Simulation summary

We ran WC on MnAu2Ag6 in No. 2 and found that its computed bandgap energy is 0.00 eV.
When Mg2ZrTiIr2Zn2 in No. 115 is calculated with DFT-PBEsol, the volume per atom is 15.7 A^3/atom.
When Sr6AgIn in No. 139 (uniaxial [110] strain of +0.75%) is calculated with MACE-MPA-0 (machine-learned potential), the strain energy per atom is 0.202 meV atom⁻¹ and the uniaxial normal stress (compression negative) is 0.193 GPa.
Measurements on Hg2GeSe4 (I-4) find an optical gap of 1.17 eV (at an unstated temperature, by diffuse reflectance). When Hg2GeSe4 in I-42m is calculated with MS0, the computed bandgap energy is 0.80 eV.
When MgCd2S2Se in No. 107 is calculated with DFT-PBEsol, the volume per atom is 20.0 A^3/atom.
When MgSnCl6 in P312 is calculated with PET-MAD-S 1.6 (machine-learned potential), the lowest zone-center optical phonon frequency (negative if imaginary) is 99.14 cm-1.
We ran DFT-PBEsol on Pb3CdS4 in No. 215 and found that its volume per atom is 32.2 A^3/atom.
We ran optB86b-vdW on Sr3Nb2TiO9 in No. 164 (remark: doubtful: it includes the strain energy of another functional's geometry) and found that its formation enthalpy is -3.24 eV per atom.
We ran DFT-r2SCAN on Ni5Cu7 in Cmmm (remark: doubtful) and found that its volume per atom is 11.0 A^3/atom.
We ran PET-OMAD-S (machine-learned potential) on ordered Cd0.25Hg0.75Te in No. 121 (biaxially strained by +1% in the (100) plane) and found that its strain energy per atom is 0.605 meV atom⁻¹ and its mean biaxial stress (tension positive) is 0.270 GPa.
We ran DFT-r2SCAN on ordered SrTe0.75S0.25 in No. 221 (uniaxial [001] strain of +1%) and found that its strain energy per atom is 0.883 meV atom⁻¹ and its uniaxial normal stress (compression negative) is 0.801 GPa.
When ordered Si0.375Ge0.625 in No. 160 is calculated with DFT-PBEsol, the computed lowest direct bandgap is 0.494 eV.
We ran PET-OMat-S (machine-learned potential) on CoNi6AgAl8 in No. 65 and found that its formation enthalpy is -0.55 eV per atom.
When GdAgSe2 in No. 109 (P = 1.5 GPa) is calculated with DFT-HSE06, the magnetization M is 1.75 μB/atom.
When MoFe4Au in No. 216 is calculated with MACE-MPA-0 (machine-learned potential), the lowest zone-center optical phonon frequency (negative if imaginary) is 119.0 cm-1.
We ran DFT-PBEsol on CsBrCl6 in No. 12 and found that its formation enthalpy is -0.63 eV per atom.
When H4Pb2CuO4Br2 in No. 99 is calculated with SCAN, the magnetization M is 0.08 μB/atom.
We ran DFT-r2SCAN on Li2RaTiSe4 in No. 121 and found that its volume per atom is 27.3 A^3/atom.
When ZnO (wurtzite, P63mc) is measured, the band gap is 3.37 eV (bulk). We ran GW (G0W0@PBE) on zinc oxide in No. 186 and found that its computed lowest direct bandgap is 1.829 eV.
When ZrSnSe2Te2 in P-3m1 (+1.5% biaxial strain in the (0001) plane) is calculated with r2SCAN+D3(BJ), the unit cell dimension a is 3.993 Å, the lattice constant c is 12.95 Å, the density ρ is 5.786 g cm⁻³, the ⟨d_NN⟩ is 2.827 Å, the minimum first-shell coordination distance d_min of Sn is 2.918 Å and the maximum distance from Sn to its first-shell neighbors is 2.918 Å.
When Li2SnGeS4 in Cm is calculated with DFT (LDA) (remark: doubtful), the orientationally averaged effective hole mass (harmonic average) is 0.499 m₀.
Experiment gives unstrained MgTiO3 (R-3) a band gap of 3.7 eV (298 K). When LiNbO3-type MgTiO3 in R3c (+1.5% uniaxial strain along [1-100]) is calculated with DFT-HSE06, the computed lowest direct bandgap is 5.344 eV, the orientationally averaged effective hole mass (harmonic average) is 1.998 m₀, the strain energy per atom is 1.805 meV atom⁻¹ and the uniaxial normal stress (compression negative) is 3.773 GPa.
When RaAgSF in P4/nmm (+3% uniaxial strain along [001], other dimensions held) is calculated with DFT-PBEsol, the orientationally averaged effective hole mass (harmonic average) is 0.659 m₀, the strain energy per atom is 3.891 meV atom⁻¹ and the uniaxial normal stress (compression negative) is 2.149 GPa.
When InB4N5 in I-4 is calculated with SevenNet-l3i5 (machine-learned potential), the bulk modulus B_0 is 256 GPa.
We ran DFT-r2SCAN on Pb2HfTiO6 in No. 123 and found that its computed bandgap energy is 2.02 eV.
When CsBrF2 in No. 166 is calculated with DD-r2SCANH, the computed bandgap energy is 7.80 eV.
We ran AM05 on manganese tetraboride in No. 58 (biaxially strained by +1% in the (100) plane) and found that its magnetization M is 0.10 μB/atom.
We ran HLE17 on C18H12P4 in No. 2 (P = 1 GPa) and found that its orientationally averaged effective hole mass (harmonic average) is 1.444 m₀.
We ran DFT-PBEsol on FeNiP in No. 189 and found that its magnetization M is 0.39 μB/atom.
When Rh8Cu in No. 139 is calculated with DFT-PBEsol (remark: without LO-TO splitting), the maximum zone-center phonon frequency (no LO-TO splitting) is 229 cm-1.
We ran r2SCAN+D3(BJ)-ATM on ScAgCu2F8 in No. 82 and found that its computed bandgap energy is 0.43 eV.
When NaSrSbCl6 in No. 149 (in the unit cell of NaCaSbCl6) is calculated with DFT-PBEsol, the ⟨d_NN⟩ is 2.679 Å and the mean bond length between the Sr site and its 6 nearest neighbours is 2.827 Å.